Computed values

crystal, space group, method, result, measured
MgGa, #123, r2SCAN, "resistivity × MFP, worst axis 8.38 ×10⁻¹⁶ Ω m²", -
Hf2CoIrSb2, Pm, r2SCAN, electron effective mass 2.00 m_e, -
BaSe₃, #63, HSE06, computed band gap 0.9 eV, "BaSe3 (P-421m): band gap 1.6 eV (powder, optical absorption edge)"
LiV₂F₆, #136, r²SCAN+U, net magnetization 0.6 μB per atom, -